Calculated properties

Crystal	Space group	Case	Method	Result	experiment
CdMgSSe	R3m	neutral H in an interstitial position, 28 atoms per supercell	PBE	calculated widest gap near the Fermi level 1.592 eV; calculated gap between filled and empty levels 0.000 eV	-
AlSb	F-43m	-	PBE	volume 30 Å³ per atom	volume = 28.86 Å³/atom (diffraction)
InGaAlAs3	-	(100) film, about 8 Å thick ({100} on the underlying tetragonal axes)	LDA	electron affinity 4.1 eV	-
MgCNi3	Pm-3m	B substituting for C, 1 in 8	PBEsol	substitution energy -0.4 eV	-